Simulation summary

| crystal | space group | case | functional | remark | highest zone-center phonon [cm⁻¹] | experiment |
|---|---|---|---|---|---|---|
| Pd₂AuSbSn | P3m1 | - | PBEsol | without LO-TO splitting | 195 | - |
| LaGe5 | Immm | +0.75% biaxial strain in the (100) plane | PBEsol | without LO-TO splitting | 210 | - |
| elemental nitrogen | P6₃/mmc | uniaxially strained by +4.5% along [112̄0], zero transverse strain | rev-vdW-DF2 | without LO-TO splitting | 2367 | unstrained N2 (Pa-3): highest zone-centre phonon = 2328 cm⁻¹ (Raman) |
| Ti₅Cr | Cmmm | - | PET-OMat-S (machine-learned potential) | without LO-TO splitting | 263 | - |
| BaSrSnO₄ | Cmcm | - | PBEsol | without LO-TO splitting | 738 | - |
| HfZr₂ | P6/mmm | (0001) in-plane biaxial strain of -1% | rev-vdW-DF2 | without LO-TO splitting | 173 | - |
| Mo₂RuAl | P4mm | - | PET-OMAD-S (machine-learned potential) | without LO-TO splitting | 335 | - |
| Cs₂La₂ZnCdS₆ | Amm2 | - | PBEsol | without LO-TO splitting | 306 | - |
| LuMoO₄Cl | P1̄ | (001) in-plane biaxial strain of +1% | r2SCAN | without LO-TO splitting | 961 | - |
| Ru₂Al₃ | I4/mmm | +2% uniaxial strain parallel to [100] | PET-OMat-S (machine-learned potential) | without LO-TO splitting | 389 | - |
| Pt₃Cu | I4/mmm | - | PBEsol | without LO-TO splitting | 207 | - |
| AgInGeSe₄ | I4̄ | +1% uniaxial strain parallel to [001] | MACE-MPA-0 (machine-learned potential) | without LO-TO splitting | 233 | - |
| Ga3AlPAs3 | Pmm2 | +1.5% biaxial strain in the (001) plane, other dimensions held | r2SCAN+D4 | without LO-TO splitting | 407 | - |
| lithium indium disulfide | Pmn2₁ | - | PET-OMAD-S (machine-learned potential) | without LO-TO splitting | 423 | LiInS2 (Pna21): highest zone-centre phonon = 400 cm⁻¹ (at room temperature, by infrared reflectivity, on a single crystal) |
| Ag₃TiF₇ | R3m | uniaxially strained by +2% along [112̄0], zero transverse strain | PBEsol | without LO-TO splitting | 534 | - |
| AgCd₂InS₄ | I4̄2m | (001) in-plane biaxial strain of -1.5% | HSE06 | without LO-TO splitting | 322 | - |
| NbWS₄ | Amm2 | - | HSE06+D3(BJ) | doubtful; without LO-TO splitting | 456 | - |
| ScAgO | P4/nmm | - | AM05 | without LO-TO splitting | 589 | - |
| MgZn₄Se₄Te | Cm | - | PBEsol | without LO-TO splitting | 289 | - |
| Al4InNPAs3 | Cm | - | GFN1-xTB (tight binding) | without LO-TO splitting | 523 | - |
| Co₂Zn₂Ge | P3̄m1 | - | HSE06 | without LO-TO splitting | 289 | - |
| CuAuAg₄ | C2/m | - | EAM (force field) | without LO-TO splitting | 186 | - |
| MgHg4S5 | I-4m2 | - | r2SCAN | without LO-TO splitting | 344 | - |
| CaNiPN | P4/nmm | - | HSE03 | without LO-TO splitting | 1011 | - |
| Al2At3 | I41/amd | on the lattice of Tl2At3 | LDA | without LO-TO splitting | 119 | - |
| Ga5P4Sb | I-4 | - | r2SCAN | without LO-TO splitting | 380 | - |
| MgZn₅S₄Se₂ | P3m1 | (0001) in-plane biaxial strain of -2% | r2SCAN | without LO-TO splitting | 403 | - |
| Ag2Al2Se2TeS | P1 | at 4 GPa | PBEsol | without LO-TO splitting | 437 | - |
| lanthanum lutetium oxide | P3m1 | under an applied pressure of 3 GPa | PET-OMat-S (machine-learned potential) | without LO-TO splitting | 523 | - |
| Li2PdSb | F-43m | - | PBEsol | without LO-TO splitting | 368 | - |
| Sc3Ir2Ga | P4/mmm | - | HISS | without LO-TO splitting | 342 | - |
| Ca₄Sn₂TeSe₅ | C2/m | - | r2SCAN | without LO-TO splitting | 245 | - |